DFT results

formula	space group	expt.	functional	remark	mean atomic volume [A^3/atom]
SnGe₂O₆	C2	-	MACE-MPA-0 (machine-learned potential)	-	15.7
Sr₂MnO₄	I4/mmm	volume = 12.80 Å³/atom (diffraction)	MACE-MPA-0 (machine-learned potential)	not the ground state	13.6
zinc-blende aluminium phosphide	F-43m	-	GFN1-xTB (tight binding)	-	21.5
TeSeO₆	P2₁/c	-	PBE	-	11.4
ScInAl₂O₆	Imm2	-	PBE	-	10.1
ZnIn3Se3S	Pm-3m	-	PBEsol	-	22.2
SrSnS₂	P2₁/c	-	r²SCAN	-	26.7
In₂Ga₂As₂BiSb	Pm	-	PBEsol	-	29.1
TiNbO4	Cmmm	-	PBEsol	-	11.0
HfZrSe₆	Pm	-	PBE+D3(BJ)	-	22.8
La₃LuO₆	P3m1	-	PBE	-	15.6
ScTaPbGe₃	C2	-	PBE	-	19.2
wurtzite indium(III) arsenide	P6₃mc	InAs (F-43m): volume = 27.79 Å³/atom (diffraction)	PBEsol	-	28.2
BaSrO₂	P4/mmm	-	PBEsol	-	19.2
AlB₃P₄	P-43m	-	MACE-MPA-0 (machine-learned potential)	-	13.3
HFeSe2	Pnnm	-	PBE	-	14.4
Ru₄GeSn₃	R3	-	PBE	-	17.3
wurtzite CdTe	P63mc	CdTe (F-43m): volume = 34.01 Å³/atom (diffraction)	Stillinger-Weber (force field)	-	34.4
Cs3RbAu7Sn2	R3m	-	r²SCAN	-	31.4
rock-salt NaCl	-	volume = 21.99 Å³/atom (293 K, diffraction)	MACE-MPA-0 (machine-learned potential)	-	23.3
cubic vanadium monocarbide	-	volume = 9.14 Å³/atom (diffraction)	SevenNet-0 (machine-learned potential)	-	9.0
TaNbW2S8	P1	-	PBE+D3(BJ)	-	17.8
Ge₅Sn₂C₅	Pm	-	PET-OMat-S (machine-learned potential)	-	16.1
Li₃GaIn₂O₆	C2/m	-	PBEsol	-	10.3